[LDA] V (Im-3m), (111) surface, 7.7 Å film: E_vac − EF = 4.01 eV [experimental value: V (Im-3m): work function 4.3 eV]
[HISS] La₄InGe (P2₁/m, monoclinic): near-Fermi-level density of states (DOS, window half-width ≈ 0.4 eV) = 0.781 states/eV per atom
[PBEsol+DMFT] CoPdNi₄ (Cmmm, orthorhombic): maximum dynamically screened moment of a d shell in the paramagnetic state = 1.584 μ_B, max. d-shell μ_inst = 1.863 μ_B, quasiparticle mass enhancement factor m*/mb = 3.310
[PBEsol] Al₅InP₂As₃Sb (Pmm2, orthorhombic): ΔEf = -0.35 eV/atom
[HSE06] RbKBi2O4 (C2), (100) surface, 13.1 Å film: surface energy = 0.38 J/m^2
[r²SCAN] In₄Al₃PAs₆ (R3m, rhombohedral), neutral In interstitial, 42-atom supercell, referenced to the pure elements: E_f = 3.60 eV
[HSE06] Mg₂Cd₂STe₃ (Pm, monoclinic): computed largest energy gap near the Fermi level = 1.800 eV, computed energy separation between the highest filled and lowest empty states = 1.800 eV
[HSE06] LiSrBO₃ (P2₁/c, monoclinic): computed largest energy gap near the Fermi level = 6.183 eV, computed energy separation between the highest filled and lowest empty states = 6.183 eV [experimental value: LiSrBO3 (P21/c): optical gap 5.81 eV (powder, Gd-doped phosphor study, sol-gel, diffuse reflectance)]